Calculations on Li₃Ag (P6₃/mmc, no. 194) with SevenNet-l3i5 (machine-learned potential) yield a bulk modulus of 26 GPa. With MACE-MPA-0 (machine-learned potential), we obtain for HfMoN₂ (P6̄m2, no. 187) a bulk modulus of 280 GPa. Calculations on AgHF₂ (R3̄m, no. 166) with SevenNet-l3i5 (machine-learned potential) yield a bulk modulus of 42 GPa. With MACE-MPA-0 (machine-learned potential), we obtain for MgZn₄S₅ (I4̄m2, no. 119) a bulk modulus of 68 GPa. Calculations on LiPd₂Sn (Fm3̄m, no. 225) with PET-OMat-S (machine-learned potential) yield a bulk modulus of 106 GPa. With SevenNet-l3i5 (machine-learned potential), we obtain for Ru₃Co₄Ni (Amm2, no. 38) a bulk modulus of 224 GPa. With MACE-MPA-0 (machine-learned potential), we obtain for CoCuAl₂ (P2/m, no. 10) a bulk modulus of 130 GPa. With MACE-MPA-0 (machine-learned potential), we obtain for HfGeSiN₄ (Pm, no. 6) a bulk modulus of 144 GPa. With DFT-PBE, we obtain for rock-salt GeSe (Fm3̄m, no. 225) a bulk modulus of 59 GPa. In experiments on GeSe (Pnma), the bulk modulus is 37.9 GPa. With MACE-MPA-0 (machine-learned potential), we obtain for Cr2AlSbSe6 (R3) a bulk modulus of 43 GPa. With SevenNet-l3i5 (machine-learned potential), we obtain for CoMnB₂ (Amm2, no. 38) a bulk modulus of 304 GPa. With MACE-MPA-0 (machine-learned potential), we obtain for Cd₂YNbO₆ (Cc, no. 9) a bulk modulus of 64 GPa.